Calculated properties

r2SCAN+D3(BJ) gives TaTi3C2N2 [I4/mmm] a volume of 10.0 Å³ per atom.
CHGNet 0.3.0+D3(BJ) (machine-learned potential) gives ZnTe [P63mc] (at 4 GPa) (remark: without LO-TO splitting) a highest zone-center phonon of 201 cm⁻¹. As measured, ZnTe (zinc blende, F-43m) at ambient pressure has a highest zone-centre phonon of 177 cm⁻¹ (single crystal, 300 K, off-resonance Raman).
r²SCAN gives HfSnSi<sub>2</sub>O<sub>8</sub> [P2/m] a hole mass (harmonic mean over directions) of 1.546 m_e.
HSE06+D3(BJ) predicts that AuGaSSe [R3m] has a density of states within about 0.2 eV of the Fermi level of 0.369 states/eV per atom.